Calculated properties

With DFT (PBEsol), we obtain for Y$_{2}$Na$_{2}$S$_{2}$TeSe (Amm2, #38) a bulk modulus of 55 GPa.
Calculations on Ba$_{3}$Lu$_{4}$O$_{9}$ (R32, #155) with DFT (PBEsol) yield a bulk modulus of 117 GPa.
Calculations on LiY$_{2}$O$_{3}$H (Immm, #71) with DFT (PBEsol) yield a bulk modulus of 156 GPa.
Calculations on Na2SiSeO6 (R3) with SevenNet-0 (machine-learned potential) yield a bulk modulus of 91 GPa.
Calculations on rock-salt barium monotelluride with DFT (PBEsol) yield a bulk modulus of 32 GPa. As measured, it has a bulk modulus of 35.8 GPa.
Calculations on Ti4NbCo3 (P4/mmm) with PET-OMat-S (machine-learned potential) yield a bulk modulus of 150 GPa.
With DFT (PBEsol), we obtain for PbCdSnS$_{3}$ (P3m1, #156) a bulk modulus of 68 GPa.
With DFT (PBEsol), we obtain for MgHgGe$_{2}$As$_{3}$P (P1, #1) a bulk modulus of 61 GPa.
Calculations on BaHf2As2 (I4/mmm) with PET-MAD-S 1.6 (machine-learned potential) yield a bulk modulus of 61 GPa.
Calculations on HgMg$_{4}$STe$_{4}$ (R3m, #160) with PET-MAD-S 1.6 (machine-learned potential) yield a bulk modulus of 39 GPa.
With PET-OMat-S (machine-learned potential), we obtain for Y4GaAs5 (Imm2) a bulk modulus of 44 GPa.
Calculations on Ti$_{2}$PtPd$_{3}$ (Pmm2, #25) with PET-OMAD-S (machine-learned potential) yield a bulk modulus of 188 GPa.
Calculations on LiCdPTe$_{4}$ (I-4, #82) with PET-OMat-S (machine-learned potential) yield a bulk modulus of 15 GPa.
With MACE-MPA-0 (machine-learned potential), we obtain for LaYGaAl (Amm2, #38) a bulk modulus of 42 GPa.
With SevenNet-l3i5 (machine-learned potential), we obtain for Ni$_{5}$GeAs (P4/mmm, #123) a bulk modulus of 163 GPa.
With DFT (PBEsol), we obtain for beryllium sulphide (P4$_{2}$/mnm, #136) a bulk modulus of 89 GPa. Experimentally, BeS (F-43m) has a bulk modulus of 105 GPa.